Formula; Space group; Case; Method; Volume [Å³/atom]; expt.
AlBGa2N4; P-42m, #111; +2.25% biaxial strain in the (001) plane; PET-OMat-S+D3(BJ) (machine-learned potential); 9.9; -
silicon disulfide; P3_221, #154; -; LDA; 20.3; SiS2 (I-42d): volume = 21.34 Å³/atom (diffraction)
cubic lithium iodide; -; -; MACE-MPA-0 (machine-learned potential); 27.7; volume = 27.00 Å³/atom (diffraction)
AlGeHSr; P3m1, #156; +1% biaxial strain in the (0001) plane; PBE; 20.0; -